DFT results

* VCuAl2 (P4/mmm): HSE06 elastic Debye temperature 584.5 K
* Hf2SnGeO8 (Cmmm): r2SCAN (remark: without LO-TO splitting) highest zone-center phonon frequency 799 cm⁻¹
* Na2Te5 (C2/m): SevenNet-l3i5 (machine-learned potential) volume 33.6 Å³ per atom
* Li3GdAs2 (P-3m1): PBE0 net magnetic moment 1.17 μB per atom
* NaOsO3 (R-3c): r2SCAN largest spin moment on one atom 1.200 μB [observed: NaOsO3 (perovskite, Pnma): ordered moment = 1 μB (for Os)]
* manganese aluminum (Pm-3m), under biaxial strain of -1.6% in the (110) plane: optPBE-vdW calculated band gap 0.00 eV
* Sc2SbTe (R3m): r2SCAN density of states within about 0.2 eV of the Fermi level 0.684 states/eV per atom, mean Fermi velocity 2.890 10⁵ m/s, Drude plasma energy (mean over directions) 2.781 eV, Drude plasma energy (in the basal plane) 3.176 eV, Drude plasma energy (along c) 1.742 eV, resistivity times mean free path, ρλ (mean over directions) 20.64 10⁻¹⁶ Ω m²
* LuScSe2 (R3m): PET-MAD-S 1.6 (machine-learned potential) shear modulus (Hill average) 49.06 GPa, Young's modulus (Hill average) 123.7 GPa, elastic constant C11 138.9 GPa, elastic constant C12 46.49 GPa, elastic constant C13 66.07 GPa, elastic constant C33 142.1 GPa